Q: What does r²SCAN give for Sn₂CoRu in P6/mmm?
A: The calculated energy gap is 0.00 eV.

Task: estimate the PBE result for CoW₁₅ in Pm-3m.
Answer: calculated energy gap 0.00 eV

Q: What does mBJ give for zincblende gallium(III) nitride in F-43m (+1.5% strain along the [111] axis, no transverse cell relaxation)?
A: The calculated energy gap is 2.79 eV.
In experiments on unstrained GaN (zincblende, F-43m), the band gap is 3.28 eV.

Task: estimate the HSE06@PBE result for ordered Cd₀.₃₇₅Zn₀.₆₂₅O in Amm2.
Answer: calculated energy gap 1.71 eV

Q: What does GW (G₀W₀@PBE) give for lead tetrafluoride in I4/mmm (pressure: 8 GPa)?
A: The calculated energy gap is 3.77 eV.

Task: estimate the GW (G₀W₀@PBE) result for K2Te in Fm-3m.
Answer: calculated energy gap 3.70 eV

Task: estimate the HSE06@PBE result for Zn3S2Se in Cm (Imm2 order).
Answer: calculated energy gap 3.07 eV

Task: estimate the HSE06 result for Pb₅SSe₂Te₂ in R3m ((0001)-plane biaxial strain: +2.4%).
Answer: calculated energy gap 0.68 eV

Q: What does mBJ give for HfGe2SiO8 in Pmmm (at 7.5 GPa)?
A: The calculated energy gap is 3.57 eV.

Task: estimate the GLLB-SC result for CsKClI in P4/mmm.
Answer: calculated energy gap 7.76 eV

Q: What does optB88-vdW+U give for VO2 in P42/mnm (on the lattice of NbO2)?
A: The calculated energy gap is 0.00 eV.
As measured, unstrained VO2 (monoclinic M1, P21/c) has a band gap of 0.6 eV.

Task: estimate the PBE result for InSc₆YN₈ in C2/m.
Answer: calculated energy gap 0.43 eV

Task: estimate the PBEsol result for TiZrBa₂Se₆ in P-3m1 (pressure: 4.5 GPa).
Answer: calculated energy gap 0.00 eV

Q: What does PBEsol give for anatase hafnia ([110]–[001] shear strain: +3.6%)?
A: The calculated energy gap is 4.41 eV.
Experimentally, unstrained HfO2 (phase not stated) has a band gap of 5.8 eV (approximate value).

Q: What does MS2 give for VNbTaN₃ in P3m1 (under uniaxial strain of -1% in the [1-100] direction)?
A: The calculated energy gap is 0.00 eV.

Q: What does AM05 give for Pd₂PtFe₉ in P4/mmm?
A: The calculated energy gap is 0.00 eV.